C7H9AuN4S2 (P-1): calculated and measured properties

Volume: lab: 12.32 Å³/atom (100 K, diffraction); 12.39 Å³/atom (100 K, diffraction) | calculated: r2SCAN+rVV10 11.85 Å³/atom